Calculated properties

formula; space group; system; method; remark; result; measured
SrMoF6; C2/m; +0.75% biaxial strain in the (100) plane; DFT-PBEsol; -; "lattice constant a 6.751 Å; lattice constant b 6.618 Å; lattice constant c 5.494 Å; density 4.274 g/cm³; mean distance to the nearest neighbour 2.019 Å; shortest distance from F to its first shell of neighbours 1.920 Å"; -
BaCu2Bi2; P4/nmm; -; AM05; -; volume 24.8 Å³ per atom; -
Al2Cu3; I4/mmm; -; DFT-PBEsol; -; formation energy -0.21 eV per atom; Al2Cu3 (phase not stated): formation enthalpy = -0.227 eV/atom (298 K)
AlGaSe5; I-4; at 2 GPa; PBEsol+D3(BJ); -; "lowest optical phonon at the zone centre (negative if imaginary) 85.56 cm⁻¹; mean electronic relative permittivity 13.08; long-wavelength refractive index (mean over directions) 3.616; birefringence (extraordinary less ordinary index) -0.904"; -
β-cristobalite SiO2; I-42d; +4.5% biaxial strain in the (110) plane, other dimensions held; evGW@r2SCAN; -; calculated smallest direct gap 9.666 eV; unstrained SiO2 (P42/mnm): optical gap = 8.75 eV (single crystal, 290 K, optical absorption threshold)
Cu2GeS2SeTeZn; Cm; -; SCAN; doubtful: it includes the strain energy of another functional's geometry; energy of mixing from Cu2ZnGeS3Te and Cu2ZnGeSe3Te in the Cm structure 9.100 meV/atom; -
YAgZn2; Fm-3m; -; hybrid DFT (HSE06); doubtful: it includes the strain energy of another functional's geometry; formation energy -0.30 eV per atom; -
OPdRb2Se; Imm2; +5.4% shear strain between [010] and [001]; hybrid DFT (HSE06); -; "calculated smallest direct gap 2.798 eV; energy relative to the unstrained cell 1.267 meV/atom; shear stress 0.308 GPa"; -